Calculated properties

* GeSiN2O [Cm], (010) face, d_slab = 4.5 Å: PBEsol mean NN distance 1.684 angstrom, extent of the slab's atomic coordinates along the surface normal 4.221 angstrom, smallest interatomic separation 1.630 angstrom
* AlB2-type YB2 [P6/mmm], La substituting for Y, 1 in 8: r2SCAN density of states within about 0.4 eV of the Fermi energy 0.324 states/eV per atom
* Bi4Sb2Te9 [C2/m], sheet, 2 layers: r²SCAN+rVV10 ionization energy 5.14 eV
* Hg6Si2O7, 2D sheet: PBE calculated widest DOS gap near the Fermi level E_F 2.167 eV, calculated HOMO-LUMO energy gap ΔE_HL 2.167 eV
* Sc2AlN3 [P-3m1], Si substituting for N (next to 3 Al and 3 Sc), 8.33% Si: PBEsol (remark: doubtful) cell spin magnetic moment 0.383 μ_B, maximum spin magnetic moment on a single atom 0.065 μ_B
* α-TiCl3 [R-3]: r²SCAN+D3(BJ) (remark: doubtful: the run may have ended in a false, metastable or unconverged electronic or spin state) lattice parameter a 5.968 angstrom, c-axis length 17.45 angstrom, density 2.855 g/cc [expt.: a = 6.13, c = 17.54 Å (DO5), density = 2.71 g/cm³ (α, X-ray diffraction)]
* CaMg3F8 [Pm-3m]: revPBE (remark: doubtful: the cell and its end members may not have kept one structure) enthalpy of mixing ΔH_mix from the Fm-3m end members CaF2 and MgF2 32.77 meV/atom
* YCuCoP2 [I-4m2], (100) face, d_slab = 5.8 Å: PBEsol calculated band-gap energy 0.00 eV
* In2Ga2Te3S [R3m]: r²SCAN+rVV10+SOC (remark: doubtful: it includes the strain energy of another functional's geometry) enthalpy of mixing ΔH_mix from the R3m end members InGaS2 and InGaTe2 65.93 meV/atom
* W2SSe3 [Pmn21], 2D sheet, 2 monolayers: r²SCAN+rVV10 (remark: doubtful) ionization energy 5.51 eV
* Pt3Fe [P4/mmm], Mn substituting for Pt (site 1 of 2), 1 in 24: PBE lattice parameter a 3.915 angstrom, c-axis length 3.878 angstrom, average bond length at the dopant site (12 nearest neighbors) 2.738 angstrom, ΔV_atom/V_atom -0.335 %
* InBi, (100)-oriented film, ≈12-Å-thick layer: PBE (remark: doubtful) density of states within about 0.2 eV of the Fermi energy 0.483 states/eV per atom
* PbSn2C3 [P3m1], Al substituting for Sn (site 2 of 2), 1 in 8: HSE03 (remark: doubtful) cell spin magnetic moment 0.000 μ_B, maximum spin magnetic moment on a single atom 0.000 μ_B
* HfSiO4 [Cmmm], (010) face, d_slab = 6.5 Å: HSE06@PBE calculated E_g (direct) 4.078 eV
* rock salt ScBi, (001) face, d_slab = 18.0 Å: PBE (remark: doubtful: it includes the strain energy of another functional's geometry) γ_surf 0.43 J/m2
* TiNbAl6 [C2/m], neutral Al vacancy (next to 8 Al, 1 Nb and 3 Ti), 24-atom cell, from the pure elements: r2SCAN (remark: doubtful: it includes the strain energy of another functional's geometry) E_form 2.91 eV
* Ge2TeSe [Pmc21], 2D sheet, 3 monolayers: PBE0@PBE (remark: doubtful) electron affinity 3.17 eV
* Pb2SSe [R-3m], neutral V_{Se} center, 52-atom cell, chemical potentials of the pure elements: r2SCAN (remark: doubtful: it includes the strain energy of another functional's geometry) E_form 2.35 eV
* tetragonal ZrO2, Cl_{O} center, substitution level 1/16: PBE (remark: doubtful: it includes the strain energy of another functional's geometry) substitutional energy 6.01 eV
* IrNiSi2 [Pmc21], (010) face, d_slab = 12.0 Å: PBE γ_surf 2.58 J/m2
* AuCuSn2, (10-10) film, about 7 Å thick, with Ge for the outermost Sn: PBEsol WF 4.47 eV
* Ga2O3, (100) film, about 12 Å thick: RPBE electron affinity 4.49 eV
* hexagonal LaCl3, neutral O_{i} center, lanthanum-rich, 24 atoms/cell: PBEsol E_form 0.65 eV
* WGeSi [I4mm]: LDA (remark: doubtful: it includes the strain energy of another functional's geometry) ΔE_f -0.20 eV/atom
* YSc5N6 [P-3m1]: PBEsol lattice parameter a 3.209 angstrom, c-axis length 15.72 angstrom
* PbFCl-type SrFCl, O_{F} center, 12.5% O doping: r2SCAN lattice parameter a 4.161 angstrom, c-axis length 6.912 angstrom, average bond length at the dopant site (4 nearest neighbors) 2.521 angstrom, ΔV_atom/V_atom 0.601 %
* InGaBi2 [P-4m2]: PBE+D4 (remark: doubtful: the k-mesh, or the interpolation on it, may be too coarse) density of states within about 0.2 eV of the Fermi energy 0.274 states/eV per atom
* Y2TaNbO8 [C2], neutral V_{O} center (site 2 of 4), 24-atom supercell: HSE06@PBE calculated widest DOS gap near the Fermi level E_F 3.342 eV, calculated HOMO-LUMO energy gap ΔE_HL 2.025 eV
* NaNbO3 [R3c], (11-20) face, d_slab = 5.4 Å: PBEsol calculated E_g (direct) 3.348 eV [expt.: bulk NaNbO3 (Pbcm): smallest direct gap = 4.45 eV (295 K, spectroscopic ellipsometry)]
* Al6As5P [P31m], (10-10) face, d_slab = 18.1 Å: r²SCAN+D3(BJ)-ATM electron affinity 3.71 eV
* HfZrO4 [Pmmn], (100) surface, 8.9 Å film: HSE06@PBE calculated E_g (direct) 4.985 eV
* CuAg3Br4 [P-43m]: PBEsol average electron effective mass 0.13 m0